* CrFe4 (I4/mmm): TM (remark: doubtful) E_f 0.1 eV atom⁻¹
* orthorhombic Sc3CoPd2Ag3Zn3 (Imm2): r2SCAN theoretical density 7.875 g/cc, mean NN distance 2.726 Å, lattice constant a 4.512 Å, lattice parameter b 13.55 Å, lattice parameter c 6.390 Å, average distance from Pd to its 8 nearest neighbors 2.785 Å
* tetragonal Ba2BeN2 (I4/mmm), ε_[100] = -1.5%, uniaxial: MACE-MPA-0 (machine-learned potential) V/N 20 A^3/atom
* NaBaLaBr6 (P3): r2SCAN (remark: doubtful) harmonic mean of the directional hole effective masses 0.916 mₑ
* tetragonal LiO (P4_2/mnm), -2% equibiaxial strain in (001): PBEsol strain-induced change in total energy 1.902 meV per atom, average in-plane normal stress (+ tensile, − compressive) -1.114 GPa
* hexagonal Hf2S (P6_3/mmc), ε_[11-20] = +2.4%, uniaxial: LDA V/N 19 A^3/atom
* tetragonal TiNbS (P4/nmm): r²SCAN+D3(BJ) mean density of states in a window of roughly ±0.4 eV centred on E_F 0.590 states/eV per atom, maximum zone-centre vibrational frequency of the computational cell 360.9 1/cm
* Ta2NbWMo2 (Cmmm): PBEsol (remark: without LO-TO splitting) highest optical phonon frequency at Γ 248 1/cm
* trigonal RbSnAs (P3m1): PBEsol V/N 33 A^3/atom
* monoclinic LaCu3Ge (Cm): r2SCAN (remark: doubtful: it includes the strain energy of another functional's geometry) E_f -0.3 eV atom⁻¹
* trigonal ordered Hf0.5Zr0.5S2 (P-3m1), +0.75% equibiaxial strain in (0001): PBEsol on HSE06 bands + spin-orbit coupling isotropically averaged electron mobility μ_e at 300 K 16.26 cm2/V·s, electron mobility (strain-plane average, 300 K) 23.18 cm2/V·s, electron drift mobility at 300 K, perpendicular to the strain plane 2.425 cm2/V·s, μ_p at 300 K (isotropic average) 23.17 cm2/V·s, in-plane averaged hole mobility μ_h (strained plane, T = 300 K) 9.650 cm2/V·s, component of the hole mobility tensor normal to the strained plane at 300 K 50.21 cm2/V·s
* tetragonal ordered GaTe0.5Se0.5 (P4mm): PBEsol mean density of states in a window of roughly ±0.2 eV centred on E_F 0.395 states/eV per atom, mean carrier speed at the Fermi energy 8.732 10⁵ m/s, G_VRH 18.37 GPa, Young's modulus (Voigt–Reuss–Hill average) 49.05 GPa, elastic modulus C11 105.0 GPa, elastic modulus C12 42.76 GPa
* rhombohedral CoTaO3 (R-3), lattice parameters set to CoVO3 values: BLYP mean density of states in a window of roughly ±0.2 eV centred on E_F 0.496 states/eV per atom, degree of spin polarisation around E_F -97.58 %, highest spin moment of any atom 1.853 Bohr magnetons
* PdO2 (P63mc), +1% biaxial strain in the (0001) plane: rev-vdW-DF2 calculated minimum vertical band gap 1.373 eV
* monoclinic Pd2S2IBr3 (Pm): HLE17 calculated band-gap energy 0.0 eV
* rhombohedral La3Au3BiSbPH3 (R3): rMS-RPBEl m_e* 0.26 mₑ
* tetragonal V2CuSi (P4/mmm): PET-OMat-S (machine-learned potential) elastic modulus C11 175.8 GPa, elastic modulus C12 196.2 GPa, elastic modulus C13 139.7 GPa, elastic modulus C33 264.2 GPa, elastic modulus C44 119.2 GPa
* rhombohedral FeRhF6 (R-3): BLYP net magnetization 0.6 μB/atom
* orthorhombic Zr2MgAl (Cmmm), lattice parameters set to Zr2ZnAl values: PBEsol bulk resistivity at room temperature 29 μΩ cm
* tetragonal LaTi2AlC (P4/mmm): PBEsol E_f -0.2 eV atom⁻¹
* Ga2Al2PSb2As (C2): r2SCAN V/N 25 A^3/atom
* tetragonal Ca3Pt4Zn (I4/mmm): r2SCAN E_f -0.7 eV atom⁻¹
* Mg3ZnSeTe3 (R3m): r2SCAN softest optical mode frequency at q = 0 (negative if unstable) 30.76 1/cm
* rhombohedral KBiSe2 (R3m), at 1.5 gigapascals: DD-RSH-CAM calculated band-gap energy 1.7 eV; vs expt.: KBiSe2 (R-3m) at ambient pressure: band gap = 1.09 eV (powder, diffuse reflectance)
* cubic CdSiF6 (Fm-3m): r²SCAN+D4 m_e* 0.57 mₑ
* orthorhombic YTiB4 (Pmma), superlattice with 2/2 periodicity: PBEsol bulk elastic modulus 206 GPa
* rhombohedral ordered Sc0.5Al0.5N (R3m), at 8 gigapascals: GLLB-SC (remark: doubtful) m_e* 1.81 mₑ
* tetragonal CaVO2H (P4/mmm): SevenNet-l3i5 (machine-learned potential) (remark: not the ground state; doubtful: it relaxed to a cell whose proportions differ from the given one's by over 8%) V/N 11 A^3/atom
* hexagonal CdTe, +1.5% (11-20) biaxial strain, out-of-plane dimension fixed: PBEsol strain-induced change in total energy 4.291 meV per atom, average in-plane normal stress (+ tensile, − compressive) 1.318 GPa
* 1T-SiTe2 (P-3m1), +1.2% biaxial strain in the (0001) plane: rVV10 V/N 29 A^3/atom
* trigonal Ge5Si2C (P3m1), ε_[11-20] = +1.5%, uniaxial: PBEsol (remark: without LO-TO splitting) highest optical phonon frequency at Γ 729 1/cm
* monoclinic Cs3RbPd2Te4 (C2), at 4 gigapascals: r2SCAN (remark: without LO-TO splitting) highest optical phonon frequency at Γ 213 1/cm